## hexagonal W3Se2Te4 in No. 187, -1.6% uniaxial deformation along [0001]
r²SCAN+rVV10 results
atomic volume: 24.3 Å3/atom

## rhombohedral SrAg6F8 in No. 148, +1.5% uniaxial deformation along [1-100]
PET-MAD-S 1.6 (machine-learned potential) results
atomic volume: 15.6 Å3/atom

## Mg2Zn3Se4Te in Imm2
GGA-PBEsol results
atomic volume: 25.0 Å3/atom

## monoclinic InGa3AsSb3 in No. 6
HSE results
atomic volume: 28.9 Å3/atom

## YCuZnAl2 in I4mm
DFT-LDA results
atomic volume: 16.8 Å3/atom

## NbCuAg in P63/mmc
rVV10 results
atomic volume: 16.0 Å3/atom

## AlBN2 in Pmn21, +3% biaxial strain in the (100) plane
GGA-PBEsol results
atomic volume: 8.4 Å3/atom

## tetragonal MnCuPt8 in No. 83
MACE-MPA-0 (machine-learned potential) results
remark: not the ground state
atomic volume: 15.1 Å3/atom

## kesterite Cu2ZnSnSe4 in I-4
r²SCAN results
atomic volume: 23.1 Å3/atom
lab value: Cu2ZnSnSe4 (I-42m): volume 22.93 Å³/atom (diffraction)

## cubic V3W5 in No. 229
r²SCAN+rVV10 results
atomic volume: 14.7 Å3/atom

## cubic Mn2FeSn in No. 216
r²SCAN results
atomic volume: 15.0 Å3/atom

## tetragonal Mg4La5Y3 in No. 139
r²SCAN results
atomic volume: 31.8 Å3/atom